ordered YPt₂In₀.₅Al₀.₅ (P3̄m1)
functional: PBEsol
lowest optical phonon frequency at Γ (imaginary shown as negative): 61.40 1/cm

Nb2Mo3WCr2N4 (I4mm)
functional: PBEsol
volume per atom: 11.6 A^3/atom

NiRu₂Y₃ (P4/mmm), (1 1 0) face, film thickness 9.5 Å
functional: PET-OMat-S (machine-learned potential)
γ_surf: 1.35 J/m^2

ZnSnCdO₃ (P2₁/m), (0 1 0) face, film thickness 8.8 Å
functional: TM
computed energy gap: 0.93 eV

wurtz-stannite HgCu₂SiS₄, Mo incorporated on the Si sublattice, 1 of 4 replaced
functional: r2SCAN+D3(BJ)-ATM
computed maximum gap around the Fermi energy: 0.429 eV
computed HOMO-LUMO gap: 0.429 eV

ordered Cr₆Al₀.₅Ga₀.₅Ge (Fm3̄)
functional: r2SCAN
DOS near EF (about ±0.4 eV): 0.679 states/eV per atom
Cr₆GaGe–Cr₆AlGe mixing energy (Pm3̄ endmembers as reference): -1.405 meV/atom

AlTa₂Hf₂C₃ (P6₃/mmc), Ga incorporated on the Al sublattice, 12.5% Ga-doped
functional: r2SCAN
lattice constant a: 3.191 angstrom
unit-cell edge length c: 24.38 angstrom
mean dopant-site bond length (CN = 12): 3.018 angstrom
relative variation of the volume per atom: -0.051 %

Co₆MgP₄ (P6̄m2), Te incorporated on the P sublattice (9-fold site), 1 of 12 replaced
functional: HSE06
remark: doubtful: it includes the strain energy of another functional's geometry
substitution energy E_sub: 3.60 eV

Cd₂MgCl₆ (C2/m)
functional: SevenNet-l3i5+D3(BJ) (machine-learned potential)
remark: without LO-TO splitting
maximum zone-center phonon frequency (no LO-TO splitting): 287 1/cm

Se (Pm3̄m)
functional: HSE06
volume per atom: 21.7 A^3/atom
measured: Se (P21/c): volume 29.81 Å³/atom (299 K, diffraction)

InCu₂Pt₃ (C2/m), Ni incorporated on the Pt sublattice (next to 6 Cu, 2 In and 4 Pt), 1 of 18 replaced
functional: HSE12s
DOS near EF (about ±0.4 eV): 0.266 states/eV per atom

Pd6S (P-31c), neutral Pd-on-S antisite, 42-atom cell, Pd-rich
functional: SevenNet-l3i5 (machine-learned potential)
defect formation enthalpy ΔHf: 2.17 eV

Al₉Y₂Ca (R3̄m), neutral Y-on-Ca antisite defect, 48 atoms per supercell, pure elements as reference
functional: PBEsol
defect formation enthalpy ΔHf: -0.38 eV

Pt₃RhCa₂Si₄ (C222), Hf incorporated on the Ca sublattice, 1 of 6 replaced
functional: HSE06
DOS near EF (about ±0.4 eV): 0.286 states/eV per atom

PdRhFe (P4/nmm), (1 0 0) face, film thickness 6.7 Å
functional: TM
work function Φ: 4.38 eV

Ir₃Ru₂NiBa₃As₆ (F222)
functional: PBEsol
formation energy per atom: -0.67 eV per atom

SnIn (P6̄m2), Pb incorporated on the In sublattice, 1 of 18 replaced
functional: PBEsol
remark: doubtful
DOS near EF (about ±0.4 eV): 0.493 states/eV per atom

ZnGeCS (P3m1)
functional: LDA
volume per atom: 14.5 A^3/atom

Au8AgZn6 (R-3), (10-11) surface, 11.9 Å film
functional: PET-OMat-S (machine-learned potential)
remark: doubtful: the cells may differ in a second way, such as a distortion that only some of them made, so their differences needn't come from the stated change
γ_surf: 0.50 J/m^2

Fe₁₂Zr (Immm)
functional: r2SCAN
DOS near EF (about ±0.4 eV): 0.579 states/eV per atom
spin polarization near the Fermi level: -40.91 %
largest on-site spin moment: 2.883 Bohr magnetons

BiTi₂ (I4/mmm), (1 0 0) face, film thickness 10.2 Å
functional: r2SCAN
work function Φ: 3.99 eV

Sr2Pt2InSn3 (Cm)
functional: HSE06
computed energy gap: 0.00 eV

FeAu2Zn (Fm-3m)
functional: BEEF-vdW
magnetic moment: 0.72 μB/atom

In₆Rh₄La (I4̄2m)
functional: r2SCAN+SOC
remark: doubtful: it includes the strain energy of another functional's geometry
formation energy per atom: -0.53 eV per atom

Y4AuCu2Zn (R-3m), (10-10) surface, 4.3 Å film
functional: PBEsol
DOS near EF (about ±0.2 eV): 1.203 states/eV per atom

Al₃NiMg₂ (P6₃/mmc), neutral Mg-site vacancy, 36 atoms per supercell, pure elements as reference
functional: r2SCAN+rVV10
remark: doubtful: it includes the strain energy of another functional's geometry
defect formation enthalpy ΔHf: 1.48 eV

LaCuGa (P31m), Pd substituting for Cu (next to 3 Ga and 6 La), 1 in 18
functional: r2SCAN+SOC
DOS near EF (about ±0.4 eV): 0.531 states/eV per atom

Au₂NiFe (P4mm), Co incorporated on the Ni sublattice, 1 of 8 replaced
functional: PBEsol
lattice constant a: 2.783 angstrom
unit-cell edge length c: 7.265 angstrom
mean dopant-site bond length (CN = 12): 2.632 angstrom
relative variation of the volume per atom: 0.127 %

CoTiSi (P6̄2m)
functional: r2SCAN
lattice constant a: 5.970 angstrom
unit-cell edge length c: 3.705 angstrom

Ni₃RhCa₂Sb₄ (C222)
functional: r2SCAN
unit-cell edge length c: 10.13 angstrom

TlBC₄N₄ (C2/c), Ge incorporated on the C sublattice, 1 of 16 replaced
functional: LDA
remark: doubtful: it includes the strain energy of another functional's geometry
substitution energy E_sub: 2.01 eV

Li2PtBr6 (P-31m), sheet, 3 layers
functional: HSE06+D3
energy of cleavage: 0.15 J/m^2